## cesium praseodymium tantalum oxide CsPrTa2O7 [P4/mmm]
r2SCAN results
cell volume per atom: 16 Å³ per atom

## lithium beryllium boride LiBeB [P21/m]
r²SCAN+rVV10 results
cell volume per atom: 11 Å³ per atom

## AgSb2F12 [P-1]
r2SCAN results
cell volume per atom: 14 Å³ per atom
measured: volume = 14.65 Å³/atom (diffraction)

## yttrium zirconium nitride Y2Zr2N3 [R-3m]
PBEsol results
cell volume per atom: 15 Å³ per atom